{"compound": "V₈Sn", "space_group": "#139", "method": "r2SCAN", "a [Å]": 9.133, "lattice parameter c [Å]": 3.073, "mass density [g/cm3]": 6.819, "mean nearest-neighbour distance [Å]": 2.520, "average distance from V to its 2 nearest neighbors [Å]": 2.489}
{"compound": "Cu2ZnSnS4", "space_group": "Pmn21", "system": "O substituting for S (site 3 of 3), 1 in 16", "method": "r2SCAN", "a [Å]": 7.531, "length of lattice vector b [Å]": 6.630, "lattice parameter c [Å]": 6.257, "relative change in mean atomic volume [%]": -1.519}
{"compound": "PtNi₃", "space_group": "#194", "system": "Mn atom occupying a Ni lattice site, 1/18 substitution", "method": "PBEsol", "a [Å]": 5.110, "lattice parameter c [Å]": 4.156, "mean dopant-site bond length (CN = 12) [Å]": 2.556, "relative change in mean atomic volume [%]": 0.613}
{"compound": "ordered Ge₀.₈Si₀.₂", "space_group": "#8", "system": "P atom occupying a Si lattice site (site 2 of 2), 1/6 substitution", "method": "r2SCAN", "a [Å]": 13.17, "length of lattice vector b [Å]": 4.008, "lattice parameter c [Å]": 9.713, "mean dopant-site bond length (CN = 4) [Å]": 2.422, "relative change in mean atomic volume [%]": 0.379}
{"compound": "Hf₃ZrC₂S₂", "space_group": "#156", "system": "Nb atom occupying a Zr lattice site, 1/4 substitution", "method": "r2SCAN", "a [Å]": 3.381, "lattice parameter c [Å]": 11.99, "mean dopant-site bond length (CN = 3) [Å]": 2.264, "relative change in mean atomic volume [%]": -0.762}
{"compound": "ZrGa2-type TiAl₂", "system": "In atom occupying a Ti lattice site, 1/12 substitution", "method": "r2SCAN", "a [Å]": 3.945, "length of lattice vector b [Å]": 12.10, "lattice parameter c [Å]": 4.012, "mean dopant-site bond length (CN = 12) [Å]": 2.881, "relative change in mean atomic volume [%]": 1.551}
{"compound": "In₄GaAl₂N₇", "space_group": "#8", "method": "HSE06", "a [Å]": 14.64, "length of lattice vector b [Å]": 3.335, "lattice parameter c [Å]": 8.218}
{"compound": "tetragonal calcium tungstate", "system": "Mn atom occupying a W lattice site, x_Mn = 25%", "method": "HSE06", "a [Å]": 5.212, "lattice parameter c [Å]": 11.52, "mean dopant-site bond length (CN = 4) [Å]": 1.632, "relative change in mean atomic volume [%]": -0.931}
{"compound": "CePtIn", "space_group": "#189", "method": "PBEsol", "a [Å]": 7.489, "lattice parameter c [Å]": 4.058, "measured": "a = 7.653, c = 4.068 Å"}
{"compound": "V₈Mo₃", "space_group": "#12", "method": "r2SCAN", "a [Å]": 12.38, "length of lattice vector b [Å]": 4.318, "lattice parameter c [Å]": 6.543, "mass density [g/cm3]": 7.582, "mean nearest-neighbour distance [Å]": 2.554, "conventional unit-cell parameter β [deg]": 119.5}
{"compound": "In₅AlP₃As₃", "space_group": "#1", "system": "N atom occupying a P lattice site (site 3 of 3), 1/6 substitution", "method": "r2SCAN", "a [Å]": 4.139, "length of lattice vector b [Å]": 6.768, "lattice parameter c [Å]": 10.90, "mean dopant-site bond length (CN = 4) [Å]": 2.193, "relative change in mean atomic volume [%]": -4.135}
{"compound": "Au4InBi", "space_group": "Cmcm", "method": "r2SCAN", "a [Å]": 3.931, "length of lattice vector b [Å]": 18.71, "lattice parameter c [Å]": 6.899}
{"compound": "CeRuSi₃", "space_group": "#107", "method": "r2SCAN", "a [Å]": 4.173, "lattice parameter c [Å]": 9.951, "measured": "a = 4.216 Å (single crystal, 300 K, single-crystal X-ray diffraction)"}
{"compound": "tetragonal copper cadmium germanium selenide", "system": "In atom occupying a Cu lattice site, 1/8 substitution", "method": "r2SCAN", "a [Å]": 5.843, "lattice parameter c [Å]": 11.33, "mean dopant-site bond length (CN = 4) [Å]": 2.625, "relative change in mean atomic volume [%]": 4.577}
{"compound": "PtSi₂", "space_group": "#58", "system": "Bi atom occupying a Si lattice site, 1/16 substitution", "method": "r2SCAN", "a [Å]": 5.584, "length of lattice vector b [Å]": 6.068, "lattice parameter c [Å]": 2.965, "mean dopant-site bond length (CN = 6) [Å]": 2.828, "relative change in mean atomic volume [%]": 4.782}
{"compound": "calcium orthostannate (Ca₂SnO₄)", "space_group": "#55", "system": "Ti atom occupying a Sn lattice site, 1/4 substitution", "method": "r2SCAN", "a [Å]": 5.725, "length of lattice vector b [Å]": 9.645, "lattice parameter c [Å]": 3.243, "mean dopant-site bond length (CN = 6) [Å]": 2.018, "relative change in mean atomic volume [%]": -1.773}